Computed values

## orthorhombic cuprous oxide (Imma), (010)-plane biaxial strain: +1%
r2SCAN results
remark: doubtful: the gap is so narrow that the bands may be crossed or inverted
computed E_g: 0.09 eV
measured: unstrained Cu2O (Pn-3m): band gap 2.0 eV (bulk)

## tetragonal Pt2NiZn (I4/mmm), spin-restricted
OFR2 results
remark: doubtful: it includes the strain energy of another functional's geometry
relative energy E_rel (FM-initialized state taken as zero): 75.68 meV per Ni atom

## hexagonal iron(II) sulfide (P63/mmc)
PBEsol results
cell volume per atom: 11.7 Å³ per atom
measured: FeS (P-62c): volume 15.08 Å³/atom (294 K, diffraction)

## Ba4ZrTaRu2O12 (R-3m), +1% biaxial strain in the (0001) plane
PBEsol results
cell volume per atom: 14.2 Å³ per atom